First-principles data

At the rVV10 level, Pt2Si3C3Sn2 (space group P3m1) ((11-20) in-plane biaxial strain of +1.2%) shows a unit-cell parameter a of 3.283 Å, a c of 17.01 Å, a density ρ of 7.919 g/cc, an average nearest-neighbor distance of 2.113 Å, a distance from tin to the closest atom in its first coordination shell of 2.161 Å and a longest Sn bond length in the first coordination shell of 2.297 Å.

At the rigid-ion Morse (force field) level, SnSiO4 (space group P2_1/c) (uniaxial strain ∥ [100]: +2%) shows a V/N of 10.2 Å3/atom.

At the DFT (LDA) level, GaAlNP (space group Pmm2) shows a calculated band gap Eg of 0.00 eV.

At the DFT-r2SCAN level, a sheet of TaSe2 (+3% uniaxial strain along a shortest lattice vector, other dimensions held) shows a near-Fermi-level density of states (DOS, window half-width ≈ 0.2 eV) of 0.764 states/eV per atom.

At the DFT-PBE level, Sr2VSbO6 (space group P4/mmm) shows a near-Fermi-level density of states (DOS, window half-width ≈ 0.2 eV) of 0.218 states/eV per atom, a spin polarisation of the electronic states near the Fermi level of 90.41 % and a highest spin magnetic moment among all atomic sites of 1.734 μ_B.

According to PET-OMAD-S (machine-learned potential), LaIn3 (space group Pm-3m) has a V/N of 26.0 Å3/atom.

At the DFT-PBEsol level, zinc-blende CdTe (space group F-43m) (-1% biaxial strain in the (110) plane) shows a density ρ of 5.885 g/cc, an average nearest-neighbor distance of 2.799 Å, a distance from cadmium to the closest atom in its first coordination shell of 2.799 Å, a longest Cd bond length in the first coordination shell of 2.805 Å and an ε⊥ (normal to the (110) plane) of 0.966 %. Measurements on unstrained CdTe (cubic, F-43m) find a density of 5.8544 g/cm³ (single crystal, 298 K).

According to rSCAN, GeSi3C (space group R3m) ((0001) in-plane biaxial strain of +3.6%) has a near-Fermi-level density of states (DOS, window half-width ≈ 0.2 eV) of 0.051 states/eV per atom.

At the DFT-PBEsol level, AuAgSn (space group R3m) shows a calculated band gap Eg of 0.00 eV.

According to PBE+D3(BJ), indium phosphide (space group R-3m) (remark: doubtful) has a CBM effective mass of 0.26 m0. Experiment gives InP (phase not stated) an electron mass of 0.077 m_e (single crystal, 77 K, n-type, band-edge mass extrapolated to zero field, infrared cyclotron resonance).

According to DFT-PBEsol, a sheet of Mo2S3Se (+1% biaxial strain in its plane) has an average nearest-neighbor distance of 2.416 Å, a thickness d from the bottommost to the topmost atom of 3.250 Å, a distance from selenium to the closest atom in its first coordination shell of 2.520 Å and a longest Se bond length in the first coordination shell of 2.523 Å.

According to DFT-PBEsol, Ta3Co2NiSi3 (space group P3m1) has a near-Fermi-level density of states (DOS, window half-width ≈ 0.2 eV) of 0.410 states/eV per atom.

According to PBE+D3(BJ), barium tetrafluorostannate (space group P4/nmm) ((001) in-plane biaxial strain of -0.8%) has an E_strain of 0.505 meV per atom and an average in-plane stress (σxx + σyy)/2 (tensile > 0) of -0.549 GPa.

According to DFT (LDA), InBAl2As4 (space group Pm) has a ΔHf of -0.15 eV atom⁻¹.

According to SCAN, rhombohedral barium titanate ((10-10) in-plane biaxial strain of +1.6%) has a calculated band gap Eg of 2.93 eV. As measured, BaTiO3 (P4mm) has a band gap of 3.3 eV (n-type).

At the DFT-r2SCAN level, matlockite-type BaFCl (space group P4/nmm) shows a temperature of fusion (T_fus) of 1155 K. Experimentally, it has a melting point of 1278 K (thermal analysis).

At the DFT (LDA) level, AlB7P8 (space group Imm2) shows a calculated band gap Eg of 0.48 eV.

At the PET-OMat-S+D3(BJ) (machine-learned potential) level, HfSn3S8 (space group R-3m) (-1.5% uniaxial strain along [1-100]) shows an E_strain of 1.044 meV per atom and a uniaxial stress (+ tensile, − compressive) of -1.007 GPa.

According to DFT-PBE, Cr6Ni16Ge7 (space group I-42m) has a ΔHf of -0.16 eV atom⁻¹.

At the rSCAN level, In2AlGaAs4 (space group Pm) (+1.5% biaxial strain in the (010) plane) (remark: doubtful: the gap is so narrow that the bands may be crossed or inverted) shows a calculated smallest direct gap of 0.133 eV.

According to DFT-PBEsol, cubic calcium ruthenium trioxide (remark: not the ground state) has a near-Fermi-level density of states (DOS, window half-width ≈ 0.2 eV) of 0.611 states/eV per atom and a spin polarisation of the electronic states near the Fermi level of 13.03 %.

According to MACE-MPA-0 (machine-learned potential), Sn2GeSi (space group P-4m2) ((001)-plane biaxial strain: +1%, cell clamped out of plane) has a lowest Γ-point phonon frequency excluding acoustic modes (imaginary reported as negative) of 66.24 cm^-1.

At the DFT-PBE level, MgGeTi2O6 (space group R3) shows a ΔHf of -2.53 eV atom⁻¹.

According to DFT-PBEsol, TiTaC2 (space group R-3m) (in the TiVC2 lattice) has a near-Fermi-level density of states (DOS, window half-width ≈ 0.2 eV) of 0.265 states/eV per atom and an avg. Fermi velocity vF of 7.347 10⁵ m/s.

According to DFT (LDA), GaAlP2 (space group P3m1) (in the GaAlAs2 lattice) has a C33 of 135.2 GPa, a C44 of 39.99 GPa, a Poisson's ratio (Voigt–Reuss–Hill average) of 0.154, a longitudinal wave speed cL in a polycrystal of 6.236 km/s, a speed of sound (shear waves, polycrystal) of 3.986 km/s and an elastic-constant Debye temperature TD of 463.5 K.

According to DFT-PBEsol, BaPbGe2O6 (space group P4/mmm) has a V/N of 11.7 Å3/atom.

According to DFT-PBE, PtAl2 (space group P4/mmm) has a near-Fermi-level density of states (DOS, window half-width ≈ 0.2 eV) of 0.425 states/eV per atom and an avg. Fermi velocity vF of 8.146 10⁵ m/s.

At the DFT-r2SCAN level, SrNaInHg (space group P4/nmm) shows a near-Fermi-level density of states (DOS, window half-width ≈ 0.2 eV) of 0.569 states/eV per atom.

At the DFT-PBE level, SnSi2O6 (space group C222) shows a CBM effective mass of 0.63 m0.

At the rev-vdW-DF2 level, Ge4OS3 (space group Pm) (uniaxial strain ∥ [010]: -1.6%) shows a unit-cell parameter a of 4.487 Å, a b of 3.457 Å, a c of 10.22 Å, a density ρ of 4.225 g/cc, an average nearest-neighbor distance of 2.258 Å and a distance from germanium to the closest atom in its first coordination shell of 1.971 Å.

At the PET-OMAD-S+D3(BJ) (machine-learned potential) level, hafnium silicate (space group I4_1md) (at a pressure of 20 GPa) shows a V/N of 9.3 Å3/atom. In the lab, HfSiO4 (I41/amd) at ambient pressure shows a volume of 10.73 Å³/atom (diffraction).

At the DFT-PBEsol level, layered lithium cobalt oxide (space group R-3m) ((11-20) in-plane biaxial strain of -1%) shows a c of 13.66 Å, a density ρ of 5.226 g/cc, an average nearest-neighbor distance of 1.936 Å, a distance from cobalt to the closest atom in its first coordination shell of 1.898 Å, a longest Co bond length in the first coordination shell of 1.906 Å and an ε⊥ (normal to the (11-20) plane) of 0.526 %. In the lab, unstrained LiCoO2 (R-3m) shows a = 2.816, c = 14.08 Å (powder X-ray diffraction). In the lab, unstrained LiCoO2 (α-NaFeO2 type, R-3m) shows a density of 5.06 g/cm³ (theoretical density of the crystal).